Computed values

When the (112̄0) surface of NaBiTe₂ [R3m] (5.2 Å thick film) is calculated with PET-OMAD-S (machine-learned potential), the surface energy is 0.18 J/m².

When the (1 1 0) surface of ScVAl₂ [Pmmm] (6.9 Å thick film) is calculated with DFT (PBE) (remark: doubtful: it includes the strain energy of another functional's geometry), the surface energy is 1.42 J/m².

Experimentally, Mo2N (phase not stated) has a formation enthalpy of -19.5 kcal/mol (298 K). We ran RPBE on dimolybdenum nitride [R3̄m] (remark: doubtful: it includes the strain energy of another functional's geometry) and found that its formation energy is -0.24 eV per atom.

We ran DFT (PBEsol) on Sn₂Ge₃S₂Te₃ [Cm] and found that its shortest distance between two atoms is 2.553 Å.

When a gold substitutional on zinc (Au_Zn) in sodium zinc antimonide [P4/nmm] (1 in every 8 substituted) is calculated with r2SCAN meta-GGA, the density of states within about 0.4 eV of the Fermi level is 0.162 states/eV per atom.

When the (101̄0) surface of Hf₂ZrCN₂ [P3̄m1] (5.6 Å thick film) is calculated with optB88-vdW (remark: doubtful: it includes the strain energy of another functional's geometry), the surface energy is 3.08 J/m².

As measured, BN (hexagonal (layered), P63/mmc) has a smallest direct gap of 6.42 eV (film, 300 K, photocurrent excitation spectroscopy). When w-boron nitride is calculated with HSE06@PBE, the calculated smallest direct gap is 9.918 eV.

When hcp metallic rhodium is calculated with DFT (PBEsol) (remark: doubtful), the mean Fermi velocity is 3.904 10⁵ m/s.

When a gallium substitutional on silicon (Ga_Si) (site 2 of 2) in V₃MoCo₄Si₄ [P4̄3m] (25% Ga doping) is calculated with RPBE, the density of states within about 0.4 eV of the Fermi level is 0.085 states/eV per atom.

We ran r2SCANh on YInZn₂Si₂N₆ [P1] (remark: doubtful: it includes the strain energy of another functional's geometry) and found that its energy of mixing from YZnSiN3 and InZnSiN3 in the Cc structure is 3.196 meV/atom.

We ran DFT (PBE) on ScGaBiAlO₆ [R3] and found that its density is 6.591 g/cm³, its mean distance to the nearest neighbour is 1.997 Å, its lattice constant a is 5.350 Å, its lattice constant c is 13.62 Å, its mean distance from Ga to its 6 nearest neighbours is 2.034 Å and its mean distance from Bi to its 6 nearest neighbours is 2.389 Å.

When MgHf₂O₅ [Cmcm] is calculated with r2SCAN meta-GGA (remark: doubtful: it includes the strain energy of another functional's geometry), the formation energy is -3.66 eV per atom.

We ran r2SCAN+rVV10 on a neutral N vacancy (next to 6 W) in W2MoN3 [P-6m2] (24-atom cell) and found that its density of states within about 0.4 eV of the Fermi level is 0.481 states/eV per atom.

We ran DFT (PBEsol) on SnPbS₂ [P4/mmm] and found that its highest zone-centre vibration of the computed cell is 144.9 cm⁻¹.

We ran r2SCAN meta-GGA on ordered Sc₀.₇₅Al₀.₂₅N [P4̄3m] and found that its lattice constant a is 4.756 Å.

We ran PBE+D3(BJ) on a sheet of BiSbSe2Te [R3m] (3 layers) and found that its mean distance to the nearest neighbour is 2.901 Å, its height between the outermost atoms is 26.46 Å and its mean spacing of the layers is 9.623 Å.

Experiment gives bulk LaI3 (Cmcm) a band gap of 3.3 eV. We ran HSE06@PBE on an atomically thin sheet of lanthanum triiodide [R3̄] (N = 2 layers) and found that its calculated band gap is 4.92 eV.

We ran PET-OMat-S (machine-learned potential) on a neutral sulfur vacancy (V_S) in ordered PbS₀.₂₅Se₀.₇₅ [Pmmm] (pure-element reservoirs, 32-atom supercell) and found that its formation energy is 2.16 eV.

We ran HSE06 hybrid DFT on CuAlHfTiO₆ [R3] and found that its calculated band gap is 2.40 eV.

We ran PBE+D3(BJ) on a neutral selenium vacancy (V_Se) (site 3 of 3) in a sheet of ordered As₂S₁.₅Se₁.₅ (30-atom simulation cell) (remark: doubtful) and found that its electron affinity is 4.23 eV.

When the (112̄0) surface of PtCu [P6̄m2] (4.1 Å thick film) is calculated with PW91, the work function is 4.72 eV.

Experimentally, NbN (phase not stated) has a work function of 3.92 eV. We ran DFT (PBE) on the (11-20) surface of WC-type NbN [P-6m2] (5.9 Å film) and found that its work function is 3.96 eV.

We ran HSE06@PBE on the (110) surface of diamond cubic Si [Fd-3m] (3.9 Å film, hydrogen-capped) and found that its ionization potential is 5.55 eV.

When an antimony substitutional on platinum (Sb_Pt) in PtCuAsS₂ [Cmc2₁] (1 in every 6 substituted) is calculated with MACE-MPA-0 (machine-learned potential), the substitution energy is 1.77 eV.